Calculated properties

compound & space group & case & method & remark & result & expt. \\
\hline
monoclinic MgNiO2 & C2/m & - & r2SCAN+rVV10 & doubtful: it includes the strain energy of another functional's geometry & heat of formation -2.09 eV atom⁻¹ & - \\
monoclinic TaNb2Se6 & C2/m & +1.5% biaxial strain in the (001) plane & PBE+D3(BJ) & - & N(E) within ~0.2 eV of EF 0.477 states/eV per atom; E_strained − E_unstrained 4.420 meV atom⁻¹; average in-plane stress (σxx + σyy)/2 (tensile > 0) 2.327 GPa & - \\
orthorhombic HfSi3CGe3 & Pmm2 & - & DFT-PBE & doubtful: it includes the strain energy of another functional's geometry & heat of formation 0.10 eV atom⁻¹ & - \\
monoclinic NaFeO2 (sodium ferrite) & C2/m & +1% biaxial strain in the (001) plane & DFT-PBEsol & - & volume per atom 10.5 Å^3/atom & unstrained NaFeO2 (Pna21): volume 13.60 Å³/atom (diffraction) \\
monoclinic Bi2IBr & Cm & +3% shear strain between [100] and [010] & PBE+D3(BJ) & - & calculated VBM–CBM gap 0.39 eV & BiBr0.5I0.5 (alloy, C2/m): band gap 0.1 eV (77 K, laser ARPES on cleaved) \\
TaNb2CN2 & Imm2 & -2% biaxial strain in the (010) plane & DFT-PBE & - & a 3.066 Å; cell length b 4.446 Å; c 9.425 Å; D_calc 10.52 g/cm3; mean distance to the closest neighbouring atom 2.170 Å; shortest N–neighbor distance in the first coordination shell 2.193 Å & - \\
GaAlBN3 & P3m1 & - & PET-OMAD-S (machine-learned potential) & without LO-TO splitting & highest phonon wavenumber at q = 0 (without LO–TO splitting) 1090 cm-1 & - \\
tetragonal Al2AsSb & P-4m2 & -2% biaxial strain in the (001) plane & MACE-MPA-0 (machine-learned potential) & - & lowest optical phonon frequency at Γ (imaginary shown as negative) 81.43 cm-1 & - \\
trigonal Mo2S3Se & P-3m1 & P-3m1 order with 20% unlike pairs & HSE06@PBE & - & calculated VBM–CBM gap 0.92 eV & Mo2S3Se (alloy, P63/mmc): optical gap 1.79 eV (1 layer, photoluminescence) \\
orthorhombic Zr2CSi & Pmmn & at 4.5 GPa & DFT-r2SCAN & - & N(E) within ~0.2 eV of EF 0.223 states/eV per atom & - \\
Ga6SbBi5 & Pmm2 & - & DFT-r2SCAN & - & maximum distance from Bi to its first-shell neighbors 2.755 Å & - \\
tetragonal C3Si & P-4m2 & +1% biaxial strain in the (001) plane & GFN1-xTB (tight binding) & - & calculated VBM–CBM gap 2.14 eV & - \\
Cs2SnI6 & Fm-3m & - & DFT-PBEsol & - & a 11.56 Å; D_calc 4.932 g/cm3; mean distance to the closest neighbouring atom 3.142 Å; shortest Cs–neighbor distance in the first coordination shell 4.086 Å; maximum distance from Cs to its first-shell neighbors 4.086 Å & a = 11.67 Å \\
MgSnN2 & R3m & - & PBE+D3(BJ) & - & volume per atom 14.1 Å^3/atom & - \\
MgHgZn2Te4 & Cm & - & DFT-PBE & - & D_calc 5.533 g/cm3; mean distance to the closest neighbouring atom 2.724 Å; a 16.66 Å; cell length b 4.495 Å; c 7.826 Å; lattice parameter β (conventional cell) 117.5 deg & - \\
Ge3C & P3m1 & +3% shear strain between [1-100] and [0001] & GFN1-xTB (tight binding) & - & calculated VBM–CBM gap 0.00 eV & - \\
tetragonal Hf2AgCd & P4mm & +1.5% biaxial strain in the (001) plane & PW91 & - & volume per atom 21.1 Å^3/atom & - \\
orthorhombic TaNbAsP & Imm2 & +1.6% uniaxial strain along [010], other dimensions held & r2SCAN+rVV10 & - & N(E) within ~0.2 eV of EF 0.137 states/eV per atom & - \\
tetragonal NaTaSO2 & P4/mmm & -1% biaxial strain in the (110) plane & HSE06@PBE & - & calculated direct band gap 2.577 eV & - \\
monoclinic CaLaV2O6 & P21 & - & DFT-r2SCAN & - & net magnetization 0.03 Bohr magnetons per atom & - \\
trigonal Y2InN3 & P-3m1 & on the lattice of Sc2InN3 & DFT-r2SCAN & - & calculated VBM–CBM gap 1.45 eV & - \\
cubic PdTe2 (palladium ditelluride) & Pa-3 & - & DFT (LDA) & - & longitudinal sound velocity vl (polycrystalline) 4.130 km/s; polycrystalline transverse sound velocity 1.972 km/s; Debye characteristic temperature from elastic data 230.6 K & PdTe2 (layered transition metal dichalcogenide, P-3m1): Debye temperature 212 K (single crystal, calorimetric, relaxation calorimetry) \\
TiNiSi2 & P4/mmm & - & MACE-MPA-0 (machine-learned potential) & - & lowest optical phonon frequency at Γ (imaginary shown as negative) 156.3 cm-1 & - \\
K2NaGaP2 & Ibam & -1.5% uniaxial strain along [010] & revPBE & doubtful & hole conductivity effective mass (directional harmonic mean) 2.295 m_0 & - \\